First-principles data

compound	symmetry	system	functional	remark	calculated bandgap energy [eV]	lab value
NaRhAs	P213	-	WC	-	0.00	-
IrZn2Cu4	R3m	-	r2SCAN meta-GGA	-	0.00	-
ordered Mg0.25Hg0.75Se	R3m	-	r2SCAN0	-	1.15	-
WCr2PtC	P4/mmm	biaxial ε_∥ = +1%, (001) plane	HSE06 hybrid DFT	-	0.00	-
HfPdBi	P-62m	-	HSE06 hybrid DFT	-	0.00	-
Ni2CuAl3	P3m1	-	HSE06 hybrid DFT	-	0.00	-
Cu2NiSn	P4/mmm	-	GGA-PBEsol	-	0.00	-
Mg4Sn2STe5	P3m1	-	HSE06 hybrid DFT	-	0.24	-
C12H10Cl2HgN2O4	P-1	-	vdW-DF3-opt2	-	2.24	-
In3GaAlSb5	Imm2	-	OFR2	doubtful: the gap is so narrow that the bands may be crossed or inverted	0.11	-
BiS2	C2/m	+1.6% uniaxial strain along [001]	r2SCAN+rVV10	-	1.33	unstrained BiS2 (C2/m): optical gap 1.1 eV (at an unstated temperature, by UV-Vis-NIR spectroscopy)
BaTl2O4	Cmcm	+1.5% axial strain in the [001] direction	r2SCAN meta-GGA	-	0.22	-
ordered SrSe0.25Te0.75	Cmmm	-	MVS	-	2.43	-
In3Ga2As2Sb3	R3m	-	LAK	-	0.00	-
Y3InS6	Cmc21	-	HSEsol	-	3.00	-
Mg2Si	Pnma	-	BEEF-vdW	-	0.00	Mg2Si (Fm-3m): band gap 0.71 eV (polycrystal)